First-principles data

Co3Pt (No. 221) was studied in GGA-PBEsol, where its mean atomic volume equals 12 Å³/atom.
F7GaK2Ni (No. 74) was studied in PBE+U, where its mean atomic volume equals 15 Å³/atom.
BN2V (No. 187) was studied in rVV10 (remark: not the ground state; doubtful), where its mean atomic volume equals 12 Å³/atom.
Within PET-OMAD-S (machine-learned potential), AlGaO3 (No. 8) (-4.5% isotropic strain within the (001) plane) is found to have a mean atomic volume of 9 Å³/atom.
HgZnS2 (Cm) (+1.6% biaxial strain in the (001) plane) was studied in GGA-PBE, where its mean atomic volume equals 24 Å³/atom.
CdHgTe2 (P3m1) was studied in GGA-PBE, where its mean atomic volume equals 36 Å³/atom.
Within PET-OMat-S (machine-learned potential), WVCN (I-4m2) is found to have a mean atomic volume of 10 Å³/atom.
GaO3Sc (No. 8) (-2.4% isotropic strain within the (010) plane) was studied in r²SCAN+D3(BJ), where its mean atomic volume equals 11 Å³/atom.
Within GGA-PBE, FeLa2O6Sc (No. 123) (external pressure of 9 GPa) is found to have a mean atomic volume of 12 Å³/atom.
Ge3Ni4Si (No. 6) (-2.4% isotropic strain within the (100) plane) was studied in GGA-PBEsol, where its mean atomic volume equals 13 Å³/atom.
Within SevenNet-0 (machine-learned potential), HfNbO8Zr2 (No. 21) is found to have a mean atomic volume of 14 Å³/atom.
NbW3 (No. 65) was studied in GGA-PBEsol, where its mean atomic volume equals 16 Å³/atom.
C4Ge3Si (No. 215) (-3% isotropic strain within the (111) plane) was studied in MACE-MPA-0 (machine-learned potential), where its mean atomic volume equals 11 Å³/atom.
In experiments on Au (P63/mmc), the volume is 17.77 Å³/atom (diffraction). Within GGA-PBEsol, 2H-Au is found to have a mean atomic volume of 17 Å³/atom.
Within MACE-MPA-0 (machine-learned potential), AlCo2Cr (No. 225) (+1% isotropic strain within the (111) plane) is found to have a mean atomic volume of 12 Å³/atom.
Within GGA-PBEsol, CoCu2Pt3 (No. 156) (-4.5% isotropic strain within the (11-20) plane) is found to have a mean atomic volume of 13 Å³/atom.
B3CoNi2 (No. 63) was studied in r²SCAN, where its mean atomic volume equals 8 Å³/atom.
Co3Ni (No. 10) (ε_[001] = +1.5%, uniaxial) was studied in EAM (force field), where its mean atomic volume equals 11 Å³/atom.
In experiments on GeI2La2 (R-3m), the volume is 37.51 Å³/atom (diffraction). GeI2La2 (No. 166) was studied in rev-vdW-DF2, where its mean atomic volume equals 37 Å³/atom.
In2NbNi9 (No. 123) was studied in PET-OMat-S (machine-learned potential), where its mean atomic volume equals 13 Å³/atom.
WMoS4 (Pmma) was studied in GFN1-xTB (tight binding) (remark: doubtful: it relaxed to a cell whose proportions differ from the given one's by over 8%), where its mean atomic volume equals 17 Å³/atom.
Within r²SCAN, C4MoTa2V (No. 12) (+2% isotropic strain within the (001) plane) is found to have a mean atomic volume of 11 Å³/atom.
Within GGA-PBEsol, PtRh (No. 166) is found to have a mean atomic volume of 14 Å³/atom.
Hf2N5TiZr2 (No. 107) was studied in PET-OMAD-S (machine-learned potential), where its mean atomic volume equals 11 Å³/atom.